Calculated properties

At the MACE-MPA-0+D3(BJ) (machine-learned potential) level, boehmite (HAlO2) (space group Cmc21) shows an atomic volume of 8 Å3/atom. As measured, it has a volume of 8.16 Å³/atom (diffraction).
At the GGA-PBEsol level, RuZrMo4N6 (space group P3m1) (-2% [1-100] uniaxial strain) shows a calculated electronic band gap of 0.0 eV.
At the r²SCAN+D3(BJ) level, B2NAs (space group Amm2) shows an atomic volume of 14 Å3/atom.
According to GGA-PBEsol, WMo2 (space group P-3m1) (+2.4% uniaxial strain along [0001]) has an electronic DOS in a window of about ±0.2 eV centered on the Fermi energy of 0.553 states/eV per atom, an average vF of 7.639 10⁵ m/s, an E_strained − E_unstrained of 7.861 meV atom⁻¹ and a tension-positive uniaxial stress of 6.937 GPa.
At the r²SCAN level, SnGeSi (space group Imm2) (+0.8% biaxial strain in the (100) plane) shows an electronic DOS in a window of about ±0.2 eV centered on the Fermi energy of 0.052 states/eV per atom, an E_strained − E_unstrained of 1.417 meV atom⁻¹ and a mean in-plane normal stress in the tension-positive convention of 1.149 GPa.
At the LDA level, Sn2CdO3 (space group Cmme) shows a ΔHf of -1.2 eV/atom.
According to PBE+U, LiFe2IO6 (space group P-31m) has an atomic volume of 11 Å3/atom.
At the r²SCAN level, Ba3Zr2Te7 (space group I4/mmm) (remark: doubtful) shows an electronic DOS in a window of about ±0.4 eV centered on the Fermi energy of 0.140 states/eV per atom.
According to r²SCAN, VWSi4 (space group Cmmm) (+1% [100] uniaxial strain) has an electronic DOS in a window of about ±0.2 eV centered on the Fermi energy of 0.307 states/eV per atom, an E_strained − E_unstrained of 1.740 meV atom⁻¹ and a tension-positive uniaxial stress of 4.299 GPa.
According to GGA-PBE, ZrGe2SiO8 (space group Pmmm) has a density of 5.270 g/cm3, a mean NN distance of 1.896 Å, a unit-cell parameter a of 2.937 Å, a b of 6.486 Å, a length of lattice vector c of 6.492 Å and a ⟨d⟩ from the Zr site to its 6 NNs of 2.034 Å.
According to PET-MAD-S 1.6 (machine-learned potential), CuAu-ordered CuInSe2 (pressurized to 0.5 GPa) has an atomic volume of 24 Å3/atom. Experiment gives CuInSe2 (I-42d) at ambient pressure a volume of 24.29 Å³/atom (diffraction).
According to GGA-PBEsol, LiMnF3 (space group Pm-3m) has a maximum atom-resolved spin moment of 4.030 μ_B.